{"compound": "parawollastonite-type CdSiO₃", "system": "uniaxial strain ∥ [010]: +2%", "expt.": "unstrained CdSiO3 (P21/c): band gap 5.1 eV (powder, 10 K, synchrotron UV-VUV luminescence excitation edge)", "method": "r2SCAN", "computed smallest direct gap [eV]": 3.332}
{"compound": "intermetallic Ta₃Mo₅", "space_group": "Imm2", "method": "r²SCAN+rVV10", "volume [Å³ per atom]": 16.3}
{"compound": "Ag2CoSnS4", "space_group": "I-4", "method": "AK13", "magnetic moment [μB per atom]": 0.00}
{"compound": "NpFe2Si2", "space_group": "I4/mmm", "system": "+3% biaxial strain in the (001) plane", "method": "PBEsol+SOC", "remark": "doubtful", "computed band gap [eV]": 0.00}
{"compound": "brownmillerite-type Sr₂In₂O₅", "system": "-0.8% isotropic strain within the (100) plane", "method": "HSE06", "computed smallest direct gap [eV]": 2.274}
{"compound": "silver cadmium aluminum sulfide AgCd₂AlS₄", "space_group": "Ama2", "method": "HSE06", "formation energy [eV per atom]": -0.75}
{"compound": "yttrium iridium oxide Y₆IrO₁₂", "space_group": "R3̄", "system": "uniaxial strain ∥ [0001]: +4.5%", "method": "HSE06", "magnetic moment [μB per atom]": 0.16}
{"compound": "ordered Hg₀.₂₅Zn₀.₇₅S", "space_group": "P3m1", "system": "-1% isotropic strain within the (0001) plane", "method": "GLLB-SC", "hole mass (harmonic mean over directions) [m_e]": 0.543}
{"compound": "gold silver antimonide Au₅Ag₄Sb", "space_group": "P3m1", "method": "r2SCAN", "volume [Å³ per atom]": 20.5}
{"compound": "Y₃PdNiCuSi₃", "space_group": "P6̄", "system": "+2.4% isotropic strain within the (0001) plane", "method": "HISS", "computed band gap [eV]": 0.00}
{"compound": "strontium mercury phosphide SrHg₂P₂", "space_group": "P3̄m1", "method": "WC", "density of states within about 0.2 eV of the Fermi level [states/eV per atom]": 0.052}
{"compound": "Rh4Cu2In2BC", "space_group": "I4/mmm", "system": "+6.75% shear strain between [110] and [001]", "method": "CHGNet 0.3.0 (machine-learned potential)", "energy relative to the unstrained cell [meV/atom]": 2.632, "shear stress [GPa]": 0.970}
{"compound": "C₂H₈ZnN₂O₄Te₂", "space_group": "P2₁/c", "system": "at 8 GPa", "method": "rVV10", "volume [Å³ per atom]": 10.7}
{"compound": "ScTa2Sn4", "space_group": "I4/mmm", "method": "PET-MAD-S 1.6 (machine-learned potential)", "elastic constant C11 [GPa]": 118.7, "elastic constant C12 [GPa]": 129.7, "elastic constant C13 [GPa]": 57.03, "elastic constant C33 [GPa]": 207.6, "elastic constant C44 [GPa]": -12.82}
{"compound": "intermetallic TaRu₂RhAl₂", "space_group": "P4mm", "method": "PET-OMat-S (machine-learned potential)", "volume [Å³ per atom]": 14.5}
{"compound": "Ag5Sn2", "space_group": "P-1", "system": "+1.6% biaxial strain in the (010) plane", "method": "HSE06", "density of states within about 0.2 eV of the Fermi level [states/eV per atom]": 0.242}
{"compound": "uranium palladium germanide UPd₂Ge₂", "space_group": "I4/mmm", "method": "rVV10", "remark": "not the ground state", "formation energy [eV per atom]": -0.43}
{"compound": "Fe5Ge", "space_group": "P-3m1", "system": "no spin", "method": "mBEEF", "density of states within about 0.2 eV of the Fermi level [states/eV per atom]": 1.744, "energy relative to the ferromagnetic start [meV per Fe atom]": 798.5}
{"compound": "barium titanium oxide Ba₂Ti₁₃O₂₂", "space_group": "Cmce", "method": "r2SCAN", "computed band gap [eV]": 0.00}
{"compound": "intermetallic Zr₅Cu₃", "space_group": "P4/mmm", "method": "MACE-MPA-0 (machine-learned potential)", "elastic constant C44 [GPa]": 56.93, "Poisson's ratio (Hill average)": 0.337, "longitudinal speed of sound in a polycrystal [km/s]": 4.704, "transverse speed of sound in a polycrystal [km/s]": 2.335, "elastic Debye temperature [K]": 292.1}
{"compound": "intermetallic MnNi₁₂Ag₃", "space_group": "P4/mmm", "method": "PBEsol", "bulk modulus [GPa]": 193}
{"compound": "Cr2TiW2N5", "space_group": "P3m1", "method": "PBEsol", "density of states within about 0.2 eV of the Fermi level [states/eV per atom]": 0.571, "spin polarisation near the Fermi level [%]": 0.31, "largest spin moment on one atom [μB]": 0.365}
{"compound": "intermetallic AgCo₄Ni₃", "space_group": "C2/m", "method": "PBEsol", "magnetic moment [μB per atom]": 1.06}
{"compound": "RuRh2In3", "space_group": "I4/mmm", "system": "+1.5% biaxial strain in the (001) plane", "method": "PBEsol", "density of states within about 0.4 eV of the Fermi level [states/eV per atom]": 0.357, "energy relative to the unstrained cell [meV/atom]": 5.375, "mean in-plane stress, positive in tension [GPa]": 3.679}
{"compound": "Ga₄Al₃InAs₆Sb₂", "space_group": "Cm", "system": "uniaxial strain ∥ [100]: +1.2%", "method": "r2SCAN", "hole mass (harmonic mean over directions) [m_e]": 0.142, "energy relative to the unstrained cell [meV/atom]": 1.111, "uniaxial stress, positive in tension [GPa]": 1.245}
{"compound": "YCoOsGe2", "space_group": "I-4m2", "method": "r2SCAN", "density [g/cm³]": 9.567, "mean distance to the nearest neighbour [Å]": 2.542, "lattice constant a [Å]": 4.086, "lattice constant c [Å]": 10.05, "mean distance from the Os site to its 4 nearest neighbours [Å]": 2.388}
{"compound": "C2H16Ga9N", "space_group": "P21", "method": "r²SCAN-L", "computed smallest direct gap [eV]": 1.976}
{"compound": "C₁₀H₅ClS₃", "space_group": "P1̄", "method": "rVV10", "volume [Å³ per atom]": 13.1}
{"compound": "intermetallic TiTa₂Mo₆", "space_group": "P3̄1m", "method": "r2SCAN", "volume [Å³ per atom]": 16.2}
{"compound": "intermetallic Pd₃Au₃In₂", "space_group": "Pmmm", "system": "uniaxial strain ∥ [001]: -1.5%", "method": "HSE06", "remark": "doubtful: the k-mesh, or the interpolation on it, may be too coarse", "density of states within about 0.2 eV of the Fermi level [states/eV per atom]": 0.240}
{"compound": "molybdenum telluride MoTe₂", "system": "freestanding sheet, both in-plane lattice constants changed by +1.6%", "method": "mBEEF", "density of states within about 0.2 eV of the Fermi level [states/eV per atom]": 0.139}
{"compound": "lead aluminum sulfide PbAl₂S₄", "space_group": "I422", "method": "vdW-DF2", "volume [Å³ per atom]": 25.4}